Within DFT-r2SCAN, KMgYH₆ [P3m1] is found to have an a of 5.340 Å, a c-axis length of 3.887 Å, a density of 2.740 g/cm³ and a ⟨dNN⟩ of 2.020 Å.

Cd₃MnTe₄ [Pmm2] was studied in DFT-r2SCAN, where its a equals 4.595 Å, its lattice constant b equals 9.198 Å, its c-axis length equals 6.488 Å, its density equals 5.466 g/cm³ and its ⟨dNN⟩ equals 2.788 Å.

Within r²SCAN+rVV10, graphite (carbon) [P6₃/mmc] is found to have an a of 2.457 Å, a c-axis length of 6.671 Å, a density of 2.287 g/cm³, a ⟨dNN⟩ of 1.419 Å, a shortest C nearest-neighbour distance of 1.419 Å and a distance from carbon to the furthest atom in its first coordination sphere of 1.419 Å. Measurements on C (P63/mmc) find a = 2.461, c = 6.709 Å (graphite, undoped, well-annealed natural graphite) and a density of 3.51 g/cm³ (hexagonal diamond, theoretical density).

Within DFT-r2SCAN, MnP-type IrSi [Pnma] (at 5 GPa) is found to have an a of 5.529 Å, a lattice constant b of 3.201 Å, a c-axis length of 6.271 Å, a density of 13.18 g/cm³, a ⟨dNN⟩ of 2.399 Å and a shortest Si nearest-neighbour distance of 2.399 Å. When IrSi (Pnma) at ambient pressure is measured, the density is 13.1 g/cm³. When IrSi (Pnma) is measured, a = 5.558, b = 3.211, c = 6.273 Å (diffraction, on the paper's own axes).

Within DFT-PBE, PrNiGe3 [Cmmm] is found to have an a of 4.169 Å, a lattice constant b of 21.98 Å and a c-axis length of 4.207 Å.

Within DFT (LDA), ZrTiNi₂Si₄ [Pm] (+3% biaxial strain in the (010) plane) is found to have an a of 5.204 Å, a lattice constant b of 3.692 Å, a c-axis length of 5.688 Å, a density of 5.604 g/cm³, a ⟨dNN⟩ of 2.406 Å and a shortest Ni nearest-neighbour distance of 2.315 Å.

Within DFT-PBEsol, berlinite (aluminum orthophosphate) is found to have an a of 4.987 Å, a c-axis length of 11.03 Å, a density of 2.557 g/cm³ and a ⟨dNN⟩ of 1.570 Å. In the lab, AlPO4 (P3221) shows a = 4.92, c = 10.91 Å (C8, quartz type, form stable below 800 C) and a density of 2.56 g/cm³ (berlinite).

Within rev-vdW-DF2, W₂SeTe₃ [P3m1] (+2.4% uniaxial strain along [11-20]) is found to have an a of 3.495 Å, a c-axis length of 13.79 Å, a density of 9.307 g/cm³, a ⟨dNN⟩ of 2.676 Å, a shortest Se nearest-neighbour distance of 2.569 Å and a distance from selenium to the furthest atom in its first coordination sphere of 2.589 Å.

Ge₃Si₃N₈ [Cc] (+1.5% biaxial strain in the (001) plane) was studied in DFT-PBE, where its a equals 8.201 Å, its lattice constant b equals 14.14 Å, its c-axis length equals 5.775 Å, its density equals 4.108 g/cm³, its ⟨dNN⟩ equals 1.776 Å and its shortest Si nearest-neighbour distance equals 1.737 Å.

Within DFT-PBE, RbAgAu₆S₄ [Cm] is found to have an a of 17.22 Å, a c-axis length of 8.659 Å, a density of 7.452 g/cm³, a ⟨dNN⟩ of 2.455 Å, a conventional unit cell angle β of 90.22 deg and a shortest Ag nearest-neighbour distance of 2.483 Å.

Within PBE+U, CoCrO₃ [R3c] is found to have an a of 4.943 Å and a c-axis length of 13.43 Å.

SnGeSi₂O₈ [Pm] (+2.4% uniaxial strain along [001]) was studied in DFT-r2SCAN, where its a equals 4.306 Å, its lattice constant b equals 2.850 Å, its c-axis length equals 9.075 Å, its density equals 5.599 g/cm³, its ⟨dNN⟩ equals 1.838 Å and its shortest Sn nearest-neighbour distance equals 1.989 Å.

Within DFT-PBEsol, Li3WF6 [Fm-3m] is found to have an a of 7.883 Å, a density of 4.320 g/cm³ and a ⟨dNN⟩ of 2.102 Å.

GeSiO₄ [Cmmm] (-2% biaxial strain in the (001) plane) was studied in DFT-PBEsol, where its a equals 5.962 Å, its lattice constant b equals 6.018 Å, its c-axis length equals 2.830 Å, its density equals 5.387 g/cm³, its ⟨dNN⟩ equals 1.796 Å and its shortest O nearest-neighbour distance equals 1.764 Å.

Hf₄ZrS₂Se₈ [P-3m1] (at 1.5 GPa) was studied in PBE+D3(BJ), where its a equals 3.668 Å, its c-axis length equals 29.36 Å, its density equals 7.285 g/cm³, its ⟨dNN⟩ equals 2.625 Å, its shortest S nearest-neighbour distance equals 2.533 Å and its distance from sulfur to the furthest atom in its first coordination sphere equals 2.533 Å.

Within DFT-r2SCAN, Nb₅C₆ [P6₃/mcm] is found to have an a of 5.499 Å, a c-axis length of 10.10 Å, a density of 6.741 g/cm³, a ⟨dNN⟩ of 2.212 Å, a shortest Nb nearest-neighbour distance of 2.212 Å and a distance from niobium to the furthest atom in its first coordination sphere of 2.213 Å.

Within PBE+U, Eu₂Y₆Ir₅C₁₂ [C2/m] is found to have an a of 29.02 Å, a lattice constant b of 3.619 Å, a c-axis length of 7.411 Å and a conventional unit cell angle β of 92.30 deg.

Mg₂AsCl [R3m] (+0.75% uniaxial strain along [0001]) was studied in DFT-PBE, where its a equals 4.380 Å, its c-axis length equals 19.88 Å, its density equals 2.399 g/cm³, its ⟨dNN⟩ equals 2.550 Å, its shortest As nearest-neighbour distance equals 2.477 Å and its distance from arsenic to the furthest atom in its first coordination sphere equals 2.544 Å.

Within DFT-PBEsol, InGaAlP₃ [Cm] is found to have an a of 13.11 Å, a lattice constant b of 3.949 Å, a c-axis length of 5.597 Å, a density of 3.859 g/cm³, a ⟨dNN⟩ of 2.385 Å and a conventional unit cell angle β of 115.2 deg.

La₃FeAl₂O₉ [Cmmm] was studied in DFT-PBEsol, where its a equals 5.361 Å, its lattice constant b equals 16.09 Å, its c-axis length equals 3.763 Å, its density equals 6.862 g/cm³, its ⟨dNN⟩ equals 2.040 Å and its shortest Fe nearest-neighbour distance equals 1.881 Å.

Within DFT-PBEsol, wurtzite magnesium selenide [P6₃mc] is found to have an a of 4.220 Å, a c-axis length of 6.781 Å, a density of 3.280 g/cm³, a ⟨dNN⟩ of 2.569 Å, a shortest Se nearest-neighbour distance of 2.569 Å and a distance from selenium to the furthest atom in its first coordination sphere of 2.576 Å. Measurements on MgSe (P63mc) find a = 4.145, c = 6.723 Å (hexagonal). Measurements on MgSe (phase not stated) find a density of 4.21 g/cm³.

Within DFT-PBE, rocksalt calcia is found to have an a of 4.839 Å, a density of 3.287 g/cm³, a ⟨dNN⟩ of 2.420 Å, a shortest Ca nearest-neighbour distance of 2.420 Å and a distance from calcium to the furthest atom in its first coordination sphere of 2.420 Å. Measurements on it find a = 4.8 Å (sodium chloride structure, 298 K) and a density of 3.3 g/cm³ (lime, cubic).

Within DFT-PBE, HfSiC2 [R3m] (+0.5% uniaxial strain along [1-100]) is found to have an a of 3.321 Å, a c-axis length of 16.77 Å, a density of 7.191 g/cm³, a ⟨dNN⟩ of 1.976 Å, a shortest Hf nearest-neighbour distance of 2.109 Å and a distance from hafnium to the furthest atom in its first coordination sphere of 2.224 Å.

PtNi₃SiGe₃ [Pm] (-2% biaxial strain in the (001) plane) was studied in DFT-PBEsol, where its a equals 5.255 Å, its lattice constant b equals 3.406 Å, its c-axis length equals 5.952 Å, its density equals 9.619 g/cm³, its ⟨dNN⟩ equals 2.330 Å and its shortest Si nearest-neighbour distance equals 2.227 Å.

RuWO5 [Pmma] was studied in DFT-PBE, where its a equals 6.922 Å, its lattice constant b equals 3.762 Å, its c-axis length equals 6.271 Å, its density equals 7.421 g/cm³ and its ⟨dNN⟩ equals 1.911 Å.

MgCdSn₂O₆ [R3] (at 10 GPa) was studied in DFT-PBEsol, where its a equals 5.324 Å, its c-axis length equals 13.93 Å, its density equals 6.851 g/cm³ and its ⟨dNN⟩ equals 2.035 Å.

Cs2GeF6 [Fm-3m] was studied in DFT-PBE, where its a equals 9.178 Å, its density equals 3.887 g/cm³ and its ⟨dNN⟩ equals 2.159 Å. Measurements on it find a = 8.99 Å (K2PtCl6 type) and a density of 4.1 g/cm³ (I1_1).

IrCuAl2 [Cmme] (+1.2% biaxial strain in the (010) plane) was studied in DFT-PBEsol, where its a equals 5.127 Å, its lattice constant b equals 7.990 Å, its c-axis length equals 5.263 Å, its density equals 9.541 g/cm³, its ⟨dNN⟩ equals 2.550 Å and its shortest Ir nearest-neighbour distance equals 2.559 Å. As measured, IrCuAl2 (Cmme) has a = 5.065 Å (X-ray powder diffraction, on the paper's own axes).

Within DFT-PBEsol, FePt₂Mn [Pmmm] (-3% uniaxial strain along [010]) is found to have an a of 2.759 Å, a lattice constant b of 3.553 Å, a c-axis length of 5.509 Å, a density of 15.40 g/cm³, a ⟨dNN⟩ of 2.634 Å and a shortest Pt nearest-neighbour distance of 2.630 Å.

Within DFT-PBE, Cd₇S₅Se₂ [R3m] (-3% biaxial strain in the (0001) plane) is found to have an a of 4.122 Å, a c-axis length of 74.79 Å, a density of 5.002 g/cm³, a ⟨dNN⟩ of 2.568 Å, a shortest Cd nearest-neighbour distance of 2.548 Å and a distance from cadmium to the furthest atom in its first coordination sphere of 2.666 Å.

Within DFT-r2SCAN, ZrV₅CN₅ [P3m1] is found to have an a of 2.848 Å, a c-axis length of 15.67 Å, a density of 6.455 g/cm³, a ⟨dNN⟩ of 2.067 Å, a shortest N nearest-neighbour distance of 2.036 Å and a distance from nitrogen to the furthest atom in its first coordination sphere of 2.498 Å.

SrRuO₃ (SRO) [Cmcm] (at 5 GPa) was studied in DFT-PBEsol, where its a equals 3.184 Å, its lattice constant b equals 9.846 Å, its c-axis length equals 7.347 Å, its density equals 6.825 g/cm³, its ⟨dNN⟩ equals 2.072 Å and its minimum distance from Ru to any other atom equals 1.919 Å. When SrRuO3 (orthorhombic perovskite, Pnma) at ambient pressure is measured, the density is 6518 kg/m³.